Computed values

Task: estimate the r²SCAN result for the (11$\bar{2}$0) face of trigonal PdPtGe (space group #156) (film 6.1 angstroms in thickness).
Answer: surface energy 1.42 J/m2

Q: What does PET-OMat-S (machine-learned potential) give for monoclinic Cu$_{2}$MgSnSTe$_{3}$ (space group #8)?
A: The volume is 27.9 Å³/atom.

Q: What does LDA give for the (110) surface of BaCu4P2 (space group C2/m) (11.4 Å film)?
A: The surface energy is 1.32 J/m2.

Q: What does rigid-ion Morse (force field) give for Ruddlesden-Popper dibarium stannate?
A: The volume is 16.4 Å³/atom.
When it is measured, the volume is 16.17 Å³/atom (diffraction).

Q: What does r²SCAN give for hexagonal Ru$_{3}$Ga (space group #194)?
A: The density is 11.30 g/cm³, the mean distance to the nearest neighbour is 2.645 Å, the lattice constant a is 5.415 Å, the lattice constant c is 4.314 Å and the mean distance from Ga to its 12 nearest neighbours is 2.676 Å.

Q: What does HSE give for the (10-10) surface of Y2RuFe3 (space group P63/mmc) (4.4 Å film)?
A: The net moment is 1.39 μB/atom.

Task: estimate the r²SCAN result for Fe substituting for Co (site 3 of 4) in Co7Pd3 (space group P-6m2) (4.76% Fe).
Answer: density of states within about 0.4 eV of the Fermi level 0.853 states/eV per atom, spin polarisation near the Fermi level -68.50 %, net spin moment of the cell 43 μB and largest spin moment on one atom 3.223 μB

Q: What does PET-MAD-S 1.6 (machine-learned potential) give for orthorhombic Cu$_{3}$SbTe$_{4}$ (space group #31) (remark: without LO-TO splitting)?
A: The top optical phonon is 184 cm-1.

Q: What does SCAN+rVV10 give for rhombohedral Sc$_{3}$Ag$_{3}$InSe$_{8}$ (space group #166)?
A: The density of states within about 0.4 eV of the Fermi level is 0.426 states/eV per atom.

Q: What does GGA-PBEsol give for a neutral Ti-on-Ru antisite (next to 1 Ga, 6 Ru and 7 Ti) in Ti2Ru3Ga (space group P-3m1) (36-atom cell)?
A: The density of states within about 0.4 eV of the Fermi level is 0.547 states/eV per atom.

Task: estimate the HSE result for Zr2TiIr2RhIn3 (space group Amm2).
Answer: calculated band gap 0.00 eV

Q: What does r2SCAN-L give for the $\mathrm{Na_{Al}}$ defect (6-fold site) in trigonal Pt$_{2}$Al$_{3}$ (space group #164) (substitution level 1/18)?
A: The density of states within about 0.4 eV of the Fermi level is 0.215 states/eV per atom.

Task: estimate the r²SCAN result for tetragonal ScRu$_{2}$P$_{2}$ (space group #139).
Answer: density of states within about 0.4 eV of the Fermi level 0.360 states/eV per atom

Q: What does r²SCAN give for the (11$\bar{2}$0) face of trigonal PdAg$_{5}$Sn$_{2}$ (space group #156) (film 4.6 angstroms in thickness)?
A: The work function is 4.39 eV.

Task: estimate the GGA-PBEsol result for the $\mathrm{Hf_{Zr}}$ defect in trigonal Sc$_{3}$ZrGe$_{2}$C$_{2}$ (space group #156) (substitution level 1/4).
Answer: substitution energy -0.05 eV

Task: estimate the GGA-PBEsol result for the $\mathrm{Au_{Ag}}$ defect (site 3 of 3) in trigonal CoAg (space group #164) (Au doping level: 16.7%).
Answer: lattice constant a 2.686 Å, lattice constant c 26.34 Å, mean distance from the doped site to its 12 nearest neighbours 2.771 Å and change in volume per atom 0.585 %

Task: estimate the HSE result for the (100) face of monoclinic Au$_{3}$Ag$_{4}$Sn$_{2}$ (space group #12) (film 8.9 angstroms in thickness) (remark: doubtful).
Answer: density of states within about 0.2 eV of the Fermi level 0.244 states/eV per atom

Q: What does LDA give for the (100) surface of PbB2Se4 (space group I422) (14.8 Å film) (remark: doubtful: it includes the strain energy of another functional's geometry)?
A: The surface energy is 0.33 J/m2.

Q: What does GGA-PBEsol give for the (100) surface of InAu2Sb (space group Pmmn) (6.5 Å film)?
A: The surface energy is 0.76 J/m2.

Task: estimate the HSE result for Cd3Zn4S4Se3 (space group R3m).
Answer: lattice constant a 4.046 Å and lattice constant c 70.03 Å

Q: What does r2SCAN+D3(BJ) give for a nanosheet of rhombohedral Sc$_{3}$CF$_{3}$ (space group #148) (2-layer slab)?
A: The cleavage energy is 0.51 J/m2.

Task: estimate the r²SCAN result for the neutral $\mathrm{In_{Al}}$ defect in monoclinic InGa$_{3}$Al$_{2}$P$_{6}$ (space group #5) (36 atoms per supercell).
Answer: mean outward shift of the defect site's first shell of neighbours 0.141 Å and largest shift of a host atom 0.145 Å

Task: estimate the HSE result for rhombohedral LiSc$_{2}$TaO$_{6}$ (space group #146).
Answer: calculated widest gap near the Fermi level 6.005 eV and calculated gap between filled and empty levels 6.005 eV

Q: What does GGA-PBEsol give for the (11-20) surface of BaLaAl2Ge2 (space group P-3m1) (4.3 Å film)?
A: The work function is 3.51 eV.